Simulation summary

Compound, Space group, Case, Method, Remark, Calculated E_gap [eV], observed
antiperovskite Sr3SnO, Pm-3m, -0.8% uniaxial strain along [001], HSE12, -, 0.31, -
ordered Cd₀.₇₅Hg₀.₂₅S₀.₅Se₀.₅, R3m, -, HSE06, -, 1.13, -
half-Heusler ZrNiGe, F4̄3m, -, r²SCAN, -, 0.78, -
CsBeAs, C2/m, -, HSE06, -, 2.20, -
In6NP2As3, P3m1, -, r²SCAN+D3(BJ)-ATM, -, 0.00, -
CdAlSbSe, R3m, biaxially strained by -2% in the (0001) plane, evGW0@r²SCAN, -, 1.49, -
TiNbNi₂Zn₂, P3̄m1, -, optB88-vdW, -, 0.00, -
IrNiSi₄, P4/mmm, -, r²SCAN, -, 0.00, -
InGaSb2, P-4m2, 4 + 4 superlattice, PBE0, "doubtful: differences from other cells or methods may come from unequal k-meshes, smearings or other settings", 0.83, "Ga0.5In0.5Sb (alloy, F-43m): band gap 0.34 eV"
CdIn₂PbAs₄, I4̄2m, -, LDA, -, 0.00, -
orthorhombic SnS, Pnma, biaxially strained by -3.6% in the (010) plane, B1WC, -, 1.54, "unstrained SnS (orthorhombic, Pnma): band gap 1.07 eV (ceramic)"
CaN₂, I4/mmm, at the lattice parameters of SrN₂, HSE06, -, 0.00, -
Rb₂KTlI₄, P2/m, "+2.4% [100] uniaxial strain, lateral dimensions fixed", r²SCAN, -, 3.93, -
Li₃Ti₃Ir₃SnSi₂, Imm2, biaxially strained by +0.75% in the (100) plane, rev-vdW-DF2, -, 0.97, -
AlN, P4₂/mnm, -, HSE06, -, 5.24, "AlN (wurtzite, P63mc): band gap 6.1 eV (0 K)"
Ga4PSb3, R3m, on the lattice of Ga4PAs3, HSE06, doubtful, 0.20, -
CsGeSeS₂, P1, -, HSE06, -, 2.72, -
monoclinic Ba₂BiTaO₆, -, "+3% (100) biaxial strain, out-of-plane dimension fixed", DD-RSH-CAM, -, 4.27, "Ba2BiTaO6 (R-3): band gap 3.2 eV (film, 40 nm, optical absorption)"
Sc₂SeS₂, Fdd2, -, HSE06, -, 1.59, -
LiBaSb, P6₃/mmc, -, GW (G₀W₀@HSE06), -, 1.63, -
WPtRh, I4mm, -, HSEsol, -, 0.00, -
ordered HgTe₀.₇₅S₀.₂₅, P4̄3m, -, M06-SX, -, 0.20, -
BeZn4Se2Te3, Cm, at 2 GPa, evGW0@r²SCAN, -, 2.74, -
ordered Mg₀.₅Hg₀.₅S, I4̄2d, -, HSE06, -, 2.28, -